Simulation summary

According to MACE-MPA-0 (machine-learned potential), MgZnHf2O6 (R3) has an elastic modulus C44 of 40.90 GPa, a VRH Poisson's ratio of 0.339, a polycrystalline longitudinal elastic wave velocity v_l of 5.385 km s⁻¹, an aggregate shear-wave velocity V_S of 2.660 km s⁻¹ and an elastic-constant Debye temperature T_D of 389.9 K.
At the PET-MAD-S 1.6 (machine-learned potential) level, Ga1 Li1 S2 (P3m1, #156) shows an elastic modulus C44 of 13.66 GPa.
At the r2SCAN+D3(BJ)+SOC level, body-centered cubic Rb shows an elastic modulus C44 of 1.91 GPa and a VRH Poisson's ratio of 0.333. When Rb (Im-3m) is measured, the C44 is 1.71 GPa (cubic, single crystal, 170 K) and the Poisson's ratio is 0.292 (bcc).
At the vdW-DF level, Ge3 Si1 (P-4m2, #115) shows an elastic modulus C44 of 51.45 GPa, a VRH Poisson's ratio of 0.196, an empirically predicted hardness H_V of 6.482 GPa, a polycrystalline longitudinal elastic wave velocity v_l of 5.232 km s⁻¹, an aggregate shear-wave velocity V_S of 3.217 km s⁻¹ and an elastic-constant Debye temperature T_D of 363.3 K.
According to rigid-ion Morse (force field), Ba1 Ca1 O4 Ti1 (I4mm, #107) has an elastic modulus C44 of 26.30 GPa, a VRH Poisson's ratio of 0.317, a polycrystalline longitudinal elastic wave velocity v_l of 5.808 km s⁻¹, an aggregate shear-wave velocity V_S of 3.005 km s⁻¹ and an elastic-constant Debye temperature T_D of 415.9 K.
According to DFT (PBE), Li1 Mg1 Sn1 (F-43m, #216) has an elastic modulus C44 of 14.44 GPa, a VRH Poisson's ratio of 0.330, a polycrystalline longitudinal elastic wave velocity v_l of 3.691 km s⁻¹, an aggregate shear-wave velocity V_S of 1.859 km s⁻¹ and an elastic-constant Debye temperature T_D of 220.6 K.
According to PET-OMat-S (machine-learned potential), trigonal Mg3As2 has an elastic modulus C44 of 22.59 GPa, a VRH Poisson's ratio of 0.319, a polycrystalline longitudinal elastic wave velocity v_l of 4.892 km s⁻¹, an aggregate shear-wave velocity V_S of 2.521 km s⁻¹ and an elastic-constant Debye temperature T_D of 301.9 K.
According to PET-MAD-S 1.6+D3(BJ) (machine-learned potential), In1 N3 Sc2 (P-3m1, #164) has an elastic modulus C44 of 113.6 GPa, a VRH Poisson's ratio of 0.226, a polycrystalline longitudinal elastic wave velocity v_l of 8.030 km s⁻¹, an aggregate shear-wave velocity V_S of 4.779 km s⁻¹ and an elastic-constant Debye temperature T_D of 696.7 K.
According to MACE-MPA-0 (machine-learned potential), EuBaTi2O6 (P4/mmm) has an elastic modulus C44 of 90.96 GPa.
At the SevenNet-l3i5 (machine-learned potential) level, Ba1 Cu2 Mn1 (P4/mmm, #123) shows an elastic modulus C44 of 37.70 GPa and a VRH Poisson's ratio of 0.240.
At the DFT (PBE) level, L12 Pt3In shows an elastic modulus C44 of 85.54 GPa, a VRH Poisson's ratio of 0.347, a polycrystalline longitudinal elastic wave velocity v_l of 4.079 km s⁻¹, an aggregate shear-wave velocity V_S of 1.976 km s⁻¹ and an elastic-constant Debye temperature T_D of 258.8 K. In the lab, it shows a Debye temperature of 272 K (Cu3Au type, calorimetric, extrapolated to 0 K).
At the DFT-LDA level, fluorite-type AuGa2 shows an elastic modulus C44 of 24.08 GPa, a VRH Poisson's ratio of 0.416, a polycrystalline longitudinal elastic wave velocity v_l of 3.430 km s⁻¹, an aggregate shear-wave velocity V_S of 1.300 km s⁻¹ and an elastic-constant Debye temperature T_D of 166.2 K. In experiments on it, the Debye temperature is 140 K (from 197Au recoil-free fraction, Mössbauer recoil-free fraction).
According to MACE-MPA-0 (machine-learned potential), HfZr2Nb2N5 (R3m) has an elastic modulus C44 of 146.1 GPa, a VRH Poisson's ratio of 0.331, a polycrystalline longitudinal elastic wave velocity v_l of 6.914 km s⁻¹, an aggregate shear-wave velocity V_S of 3.478 km s⁻¹ and an elastic-constant Debye temperature T_D of 512.7 K.
At the MACE-MPA-0 (machine-learned potential) level, Ba2 O6 Sn1 Zr1 (P4/mmm, #123) shows an elastic modulus C44 of 77.29 GPa.
According to optB88-vdW, face-centered cubic Ru has an elastic modulus C44 of 239.2 GPa, a VRH Poisson's ratio of 0.252, a polycrystalline longitudinal elastic wave velocity v_l of 6.776 km s⁻¹, an aggregate shear-wave velocity V_S of 3.903 km s⁻¹ and an elastic-constant Debye temperature T_D of 536.6 K. Measurements on Ru (A3, P63/mmc) find a Debye temperature of 580 K. Measurements on Ru (P63/mmc) find a longitudinal speed of sound of 6.75 km/s (single crystal) and a transverse speed of sound of 3.93 km/s (single crystal, 295 K). Measurements on Ru (hcp, P63/mmc) find a Poisson's ratio of 0.25.
At the PET-OMAD-S (machine-learned potential) level, Au1 Ga1 O2 (P63/mmc, #194) (in the unit cell of AgGaO2) shows an elastic modulus C44 of 34.37 GPa, a VRH Poisson's ratio of 0.335, a polycrystalline longitudinal elastic wave velocity v_l of 4.895 km s⁻¹, an aggregate shear-wave velocity V_S of 2.438 km s⁻¹ and an elastic-constant Debye temperature T_D of 356.4 K.